Calculated properties

Crystal  Space group  Case  experimental value  Theory  Remark  Cell volume per atom [Å³ per atom]
alpha-Hg2MoO4  C2/c  +2.4% uniaxial strain along [001]  -  r²SCAN+rVV10  -  16.2
PtRuRe₂Si₂  Pmn2₁  +1.6% biaxial strain in the (010) plane  -  DFT-PBEsol  -  13.8
SnHgSeTe  R3m  -  -  PBE+D3(BJ)  -  32.6
ZnTe  -  +2% biaxial strain in the (001) plane  unstrained ZnTe (F-43m): volume = 28.08 Å³/atom (diffraction)  DFT-PBEsol  -  28.3
CdZnTe2  P3m1  -  -  PBE+D3  -  31.3
hexagonal Ag₂O  -  -2% uniaxial strain along [11-20]  unstrained Ag2O (Pn-3m): volume = 17.50 Å³/atom (diffraction)  DFT-PBEsol  -  13.8
Hg2SnSe2Te  P3m1  at 1.5 GPa  -  vdW-DF2  -  28.8
In2S2Te  I41md  -  -  SevenNet-0 (machine-learned potential)  -  34.3
Sb₂AlAs₃  P3m1  -  -  PBE+D3(BJ)  doubtful: it relaxed to a cell whose proportions differ from the given one's by over 8%  29.2
ordered Si₀.₅Sn₀.₅  Pm3̄m  -  -  DFT (LDA)  -  20.3
YCuSe2  P21/c  -1.5% biaxial strain in the (100) plane  -  DFT-PBEsol  -  20.0
AlGaBAs₃  P3m1  +0.8% biaxial strain in the (0001) plane  -  DFT (LDA)  -  19.5
Cu₃Co₃FeW  P4̄m2  -  -  EAM (force field)  -  12.0
Pb₆SeTe₅  C2/m  +1.2% biaxial strain in the (100) plane  -  DFT-PBE  -  34.8
PbSb2O6-type SrSb2O6  P-31m  -  volume = 14.35 Å³/atom (294 K, diffraction)  DFT-PBEsol  -  14.6
NbKSe₃  R3m  -  -  DFT-r2SCAN  -  27.7
rocksalt GeSe  -  -  GeSe (Pnma): volume = 22.91 Å³/atom (diffraction)  r²SCAN+rVV10  -  21.9
SnCuAg₂  Pmm2  -0.5% uniaxial strain along [001]  -  DFT (LDA)  -  16.5
Sr2RuZrO6  P4/mmm  -  -  DFT-PBE  -  13.6
ordered Si₀.₅Ge₀.₅  I4̄m2  +1% uniaxial strain along [110]  -  Tersoff (force field)  -  21.4
CsH₂SbO₄  P2₁  -1.5% biaxial strain in the (001) plane  -  DFT-PBE  -  18.3
PdCoFe₂  Cmmm  -  -  DFT-PBEsol  -  12.1
W2SSe3  P-3m1  -  -  PET-OMAD-S+D3(BJ) (machine-learned potential)  -  18.2
ordered AlTe₀.₂₅Se₀.₅S₀.₂₅  P3m1  -  -  PBE+D3(BJ)  -  25.1
Co4Pt3Pd  Pmmm  at 16 GPa  -  EAM (force field)  -  12.1
simple cubic Se  -  at 4 GPa  Se (P21/c) at ambient pressure: volume = 28.47 Å³/atom (173 K, diffraction)  PBE+D4  -  20.9
BiSb3Si4O14  R-3m  -  -  DFT-PBE  -  10.9
Ni2Pt2GeSi3  Pm  -1.6% uniaxial strain along [010]  -  DFT-PBE  -  14.2
CoCa₃Ge₅O₁₄  P321  -  -  PBE+U  -  12.7
Bi₂Cs₃Br₉  P3̄m1  -  volume = 38.79 Å³/atom (diffraction)  DFT-r2SCAN  -  39.7
NiAs-type TiAs  P6₃/mmc  -  -  PET-MAD-S 1.6 (machine-learned potential)  -  17.7
ordered W₀.₂₅Mo₀.₇₅O₃  Pm  +2.4% biaxial strain in the (001) plane  -  rVV10  -  13.1